Formula & Symmetry & Case & Theory & Remark & Result & measured \\
\hline
monoclinic TlTeO$_{3}$F & P2$_{1}$/m & - & r2SCAN+D3(BJ) & - & mean atomic volume 16.9 A^3/atom & - \\
Hf4InPC2 & P-6m2 & - & PBEsol & without LO-TO splitting & highest Γ-point phonon frequency 574 cm^-1 & - \\
monoclinic Ti$_{4}$CO & P2/m & - & MACE-MPA-0 (machine-learned potential) & without LO-TO splitting & highest Γ-point phonon frequency 551 cm^-1 & - \\
InGa3As3Sb & P3m1 & - & LDA & - & C$_{44}$ 28.79 GPa; Poisson's ratio from the Hill-averaged bulk and shear moduli 0.272; Vickers hardness predicted by an empirical model 5.142 GPa; longitudinal acoustic velocity (polycrystalline average) 4.418 km/s; shear sound speed (polycrystalline) 2.471 km/s; θ$_{D}$ from elastic constants 280.2 K & - \\
monoclinic CrAuSe$_{4}$ & P2/m & - & rVV10+SOC & - & mean density of states in a window of roughly ±0.4 eV centred on E$_{F}$ 0.233 states/eV per atom; largest local spin magnetic moment μ$_{spin}$ 2.844 Bohr magnetons; highest atom-resolved orbital moment m$_{L}$ in absolute value 0.009 Bohr magnetons & - \\
tetragonal MnRuAl & P4/nmm & constrained to the MnFeAl lattice & PBEsol & - & ⟨d$_{NN}$⟩ 2.416 Å; average nearest-neighbor distance at the 8-coordinate Ru site 2.536 Å & - \\
monoclinic MgCu$_{2}$In$_{2}$S$_{5}$ & Cm & under biaxial strain of +4.5% in the (010) plane & LDA & - & calculated band gap 0.00 eV & - \\
ThSi2-type YSi2 & I41/amd & - & r2SCAN & - & (ρλ)_c 10.06 10⁻¹⁶ Ω m² & - \\
tetragonal Cs$_{2}$SrCdBi$_{2}$ & P$\bar{4}$m2 & constrained to the Cs$_{2}$SrMgBi$_{2}$ lattice & r2SCAN & - & calculated band gap 0.52 eV & - \\
LiYBr4 & C2/m & - & LDA & doubtful: it includes the strain energy of another functional's geometry & formation energy -2.06 eV/atom & - \\
trigonal Mo$_{2}$SnS$_{2}$Se$_{4}$ & P3m1 & - & optB88-vdW & - & formation energy -0.49 eV/atom & - \\
rhombohedral SrCaO$_{2}$ & R$\bar{3}$m & - & LAK & - & m$_{h}$* (harmonic average over directions) 0.915 m_0 & - \\
triclinic WMoSe$_{2}$S$_{2}$ & P1 & - & GFN1-xTB (tight binding) & doubtful: it relaxed to a cell whose proportions differ from the given one's by over 8% & bulk modulus B$_{0}$ 54 GPa & - \\
orthorhombic Zr$_{2}$TiV$_{3}$O$_{2}$ & Imm2 & - & PBEsol & - & mean density of states in a window of roughly ±0.4 eV centred on E$_{F}$ 0.937 states/eV per atom; max. Γ phonon freq. (computed cell) 536.4 cm^-1 & - \\
rhombohedral MgHg$_{3}$SeTe$_{3}$ & R3m & - & r2SCAN & without LO-TO splitting & highest Γ-point phonon frequency 256 cm^-1 & - \\
trigonal RbNaAg$_{2}$Te$_{2}$ & P$\bar{3}$m1 & - & r2SCAN & - & mean atomic volume 29.8 A^3/atom & - \\
tetragonal RuAl$_{2}$ & I4/mmm & under uniaxial strain of -2.25% in the [110] direction, other dimensions fixed & PBEsol & - & lowest zone-center optical phonon frequency (negative if imaginary) 260.5 cm^-1 & - \\
rhombohedral CoFeO$_{3}$ & R3c & constrained to the TiFeO$_{3}$ lattice & MS1 & - & largest local spin magnetic moment μ$_{spin}$ 3.976 Bohr magnetons & - \\
tetragonal Rh$_{2}$LiSi$_{2}$ & P4/mbm & - & TM & - & mean atomic volume 13.3 A^3/atom & - \\
GaO & Imm2 & +0.5% uniaxial strain along [010] & GFN1-xTB (tight binding) & - & total energy per atom referenced to zero strain 0.115 meV/atom; tension-positive uniaxial stress 0.447 GPa & - \\
beta-gallium monoselenide & P6$_{3}$/mmc & under uniaxial strain of +1.5% in the [1$\bar{1}$00] direction, other dimensions fixed & CAM-B3LYP & - & calculated band gap 4.17 eV & unstrained GaSe (P63/mmc): band gap = 2.0 eV \\
triclinic In$_{2}$SnTe$_{5}$ & P1 & - & PBEsol & doubtful & mean high-frequency relative permittivity 16.40; n$_{∞}$ (orientational average) 4.049 & - \\
orthorhombic La$_{2}$TaNb$_{3}$Ru$_{4}$ & C222 & - & SG4 & - & mean atomic volume 20.3 A^3/atom & - \\
hexagonal ScPt$_{2}$Zn$_{3}$ & P6/mmm & under biaxial strain of +0.5% in the (0001) plane & HSE06 & - & calculated band gap 0.00 eV & - \\
pyrochlore Sc2Si2O7 & Fd-3m & at 4 GPa & HSE06+BSE & - & exciton binding energy (lowest direct state) 0.799 eV; E$_{X}$ (lowest bright state) 5.157 eV; real part of the complex refractive index at 589 nm with excitonic effects 2.063 & Sc2Si2O7 (C2/m) at ambient pressure: refractive index = 1.785 (at 589 nm, middle principal value) \\
trigonal Cs$_{2}$PbF$_{6}$ & P$\bar{3}$m1 & - & PET-MAD-S 1.6 (machine-learned potential) & - & C$_{44}$ 14.18 GPa; Poisson's ratio from the Hill-averaged bulk and shear moduli 0.268; longitudinal acoustic velocity (polycrystalline average) 2.617 km/s; shear sound speed (polycrystalline) 1.473 km/s; θ$_{D}$ from elastic constants 180.1 K & - \\
trigonal NaGaSbH & P3m1 & - & PBEsol & - & m$_{h}$* (harmonic average over directions) 0.129 m_0; modulus of rigidity (Hill average) 18.32 GPa; Hill-averaged Young's modulus 45.21 GPa; C$_{11}$ 82.22 GPa; C$_{12}$ 27.06 GPa & - \\
tetrarooseveltite (bismuth orthoarsenate) & - & under biaxial strain of -1.5% in the (110) plane & PBEsol & without LO-TO splitting & highest Γ-point phonon frequency 785 cm^-1 & - \\
CsKRbLaI6 & R3 & - & r2SCAN & - & formation energy -1.89 eV/atom & - \\
orthorhombic Li$_{2}$SiSe$_{3}$ & Imm2 & - & HSE06 & - & mean atomic volume 22.7 A^3/atom & - \\
tetragonal zirconium trialuminide & P4/mmm & - & LDA & doubtful & mean magnitude of the group velocity on the Fermi surface 4.565 10⁵ m/s & - \\
rhombohedral CsYTe$_{2}$ & R3m & - & TASK & - & effective mass of electrons 0.60 m_0 & - \\